Calculated properties

We ran DFT-HSE06 on TaAlO₄ (space group Cmmm) and found that its cell volume per atom is 10.3 A^3/atom. Measurements on TaAlO4 (C2/m) find a volume of 11.73 Å³/atom (diffraction).

When AlGa₇As₈ (space group F4̄3m) is calculated with HSE06 with spin-orbit coupling where it matters, at 300 K, the m*_DOS,h (HSE06) is 0.63 m₀.

We ran r²SCANh on Al₈Ag₇NaO₁₆ (space group P1) and found that its calculated electronic band gap is 2.30 eV.

We ran DFT-r2SCAN on a (301)-oriented surface of Zn₄Li₁₀O₉ (space group P4₂/nmc) and found that its ionization potential is 3.93 eV.

When NbTaLa₂O₈ (space group I4̄m2) (no spin) is calculated with DFT-HSE06, the ΔH_f is -3.25 eV/atom.

We ran DFT-r2SCAN on a (110)-oriented surface of Sc₂Ba₂O₅ (space group Ima2) (on: cation) (remark: with the NH3 split) and found that its energy of adsorption of NH₃ at a metal or metalloid ion site is -1.63 eV.

When a (101)-oriented surface of L10 ZnPt (space group P4/mmm) is calculated with r²SCAN+rVV10, the E_vac − E_F is 5.10 eV.

When Ba3Hf2O7 (space group I4/mmm) is calculated with evGW0, the calculated electronic band gap is 5.90 eV.

When 10H-ZnS is calculated with DFT-r2SCAN, the electronic part of the relative permittivity at the r²SCAN level is 5.42. Experiment gives ZnS (F-43m) an electronic permittivity of 5.13.

We ran DFT-r2SCAN on a (010)-oriented surface of ZnBa₃O₄ (space group Pnma) (on: cation) (remark: with the H2O split) and found that its energy of adsorption of H₂O at a metal or metalloid ion site is -2.30 eV and its adsorption energy difference (CO minus H₂O) at a metal or metalloid cation site is 2.04 eV.

When Cd₅OS₄ (space group I4̄m2) is calculated with DFT-r2SCAN, the calculated density is 5.07 g/cm3, the energy relative to competing phases is 48 meV/atom and the cohesion energy is 2.85 eV/atom.

When Cu₂Sc₅Sb (space group I4/mcm) is calculated with DFT-PBEsol, the average energy of a set of vacancies is 1.62 eV.

We ran DFT-r2SCAN on La₃Si₂O (space group C2/c) and found that its net magnetization is 0.00 μB per atom.

When a neutral vanadium monovacancy in Magnéli phase V₃O₅ (space group P2/c) is calculated with r²SCAN+U, the change in total cell magnetization due to one vacancy is -5 μ_B.

We ran DFT-r2SCAN on a (100)-oriented surface of tausonite (TiSrO₃) and found that its surface energy σ is 1.35 J m⁻².

We ran RPBE on a (0001)-oriented surface of AlGaTi₄N₂ (space group P6̄m2) (slab: large) and found that its E_ad of Cl using RPBE is -2.69 eV, its ΔE_OH* (RPBE) is -2.30 eV and its Cl adsorption energy minus OH adsorption energy (RPBE) is -0.387 eV.